manganese selenophosphate (MnPSe$_3$) (C2/m), 2D slab, 1L | rev-vdW-DF2 | work function: 5.0 eV
InGaN2 (P-4m2), neutral In vacancy, 32-atom cell, from the pure elements | optB86b-vdW (remark: doubtful: it includes the strain energy of another functional's geometry) | defect formation energy: 5.8 eV
TiSiC$_2$ (P3m1), nitrogen substituting for carbon (NC) (site 6 of 6), 1 of 18 replaced | DFT-PBEsol | substitution energy: -2.7 eV
tellurium (Te) (Cmmm), (100) slab, slab thickness = 9.0 Å | DFT-r2SCAN (remark: doubtful) | work function: 4.8 eV; vs observed: Te (P3121): work function = 4.7 eV (polycrystal, preferred literature value)
iron palladium (FePd) (R$\bar{3}$m), nickel substituting for palladium (NiPd), 6.25% Ni doping | DFT-PBE | density of states within about 0.4 eV of the Fermi level: 0.932 states/eV per atom | spin polarisation near the Fermi level: -64.03 % | net spin moment of the cell: 51.15 μB | largest spin moment on one atom: 2.885 μB
ordered ZrSe$_{0.5}$Te$_{1.5}$ (P3m1), iodine substituting for tellurium (ITe) (site 1 of 3), doped with 16.7% iodine and biaxially strained by -0.5% in the (0001) plane | rev-vdW-DF2 (remark: doubtful: the moment doesn't fit the electron count, so bands are partly filled on this k-mesh) | net spin moment of the cell: 0.794 μB | largest spin moment on one atom: 0.357 μB
B3 beryllium selenide, neutral selenium-site vacancy (VSe), supercell of 32 atoms | DFT-r2SCAN | mean outward shift of the defect site's first shell of neighbours: -0.150 Å | largest shift of a host atom: 0.150 Å
CuAuSn, (001) surface slab, t$_{film}$ ≈ 13 Å, surface ∥ parent {001}_tet, Sb replacing the outermost Sn | DFT-PBEsol (remark: doubtful) | density of states within about 0.2 eV of the Fermi level: 0.405 states/eV per atom
BaSrBiCl (P4/mmm), (110) slab, slab thickness = 6.6 Å | DFT-PBEsol | surface energy: 0.2 J/m2
cubic lutetium sesquioxide, neutral lutetium-site vacancy (VLu) (site 2 of 2), supercell of 40 atoms | DFT (LDA) | net spin moment of the cell: 2.995 μB | largest spin moment on one atom: 0.191 μB
Cr3Si-type Mo$_3$Pt | rev-vdW-DF2 | density of states within about 0.4 eV of the Fermi level: 0.975 states/eV per atom
NiCuAl (P3m1), neutral Ni-on-Al antisite, 27-atom cell, from the pure elements | DFT-PBEsol | defect formation energy: -0.5 eV
TaNb$_2$Se$_6$ (C2/m), 2D slab, 1L | PBE+D3(BJ) | calculated band gap: 0.0 eV
TaWMo$_2$S$_8$ (P$\bar{6}$m2), neutral sulfur-on-molybdenum antisite (SMo), supercell of 36 atoms | PBE+D3(BJ) | mean outward shift of the defect site's first shell of neighbours: 0.085 Å | largest shift of a host atom: 0.160 Å
C15 CaAl$_2$ (Fd$\bar{3}$m), neutral calcium-site vacancy (VCa), supercell of 24 atoms | DFT-PBE | density of states within about 0.4 eV of the Fermi level: 0.539 states/eV per atom
MoSeTe (P-3m1), sheet, 2 layers | DFT (LDA) | electron affinity: 3.8 eV
Ti4Nb3Al9 (P4/mmm), neutral Nb-on-Al antisite (next to 8 Al and 4 Ti), 32-atom cell, from the pure elements | PET-OMAD-S (machine-learned potential) | defect formation energy: -0.5 eV
ordered RuGe$_{0.5}$Si$_{0.5}$ (P2$_1$) | HSE03 (remark: doubtful: the step to a band edge, which was taken from another method's bands, may not hold here) | calculated band gap: 0.5 eV; vs observed: RuGe0.5Si0.5 (alloy, P213): band gap = 0.2 eV (electrical transport)
FeMo$_3$ (Fm$\bar{3}$m) | SevenNet-0 (machine-learned potential) | volume: 15 Å³/atom
CuNi$_3$Al$_4$ (Im$\bar{3}$m) | DFT-PBE | density of states within about 0.4 eV of the Fermi level: 0.334 states/eV per atom | shear modulus (Hill average): 69.31 GPa | Young's modulus (Hill average): 180.2 GPa | energy of mixing from NiAl and CuAl in the Pm-3m structure: -21.39 meV/atom
tetragonal barium dioxide (I4/mmm), chlorine substituting for oxygen (ClO), 25% Cl doping | DFT-PBE | mean distance from the doped site to its nearest neighbour: 3.190 Å | change in volume per atom: 32.78 %
Hf$_2$PtNiSn$_2$ (R3m) | PET-OMat-S (machine-learned potential) (remark: without LO-TO splitting) | top optical phonon: 218 cm-1
BST 50/50 (BaSrTi$_2$O$_6$) (P4mm), neutral titanium-site vacancy (VTi) (6-fold site), supercell of 30 atoms | DFT-PBE | mean outward shift of the defect site's first shell of neighbours: 0.183 Å | largest shift of a host atom: 0.384 Å
rhombohedral perovskite cesium trichlorogermanate, (11$\bar{2}$0) slab, slab thickness = 11.6 Å | HSE06@PBE | calculated band gap: 3.6 eV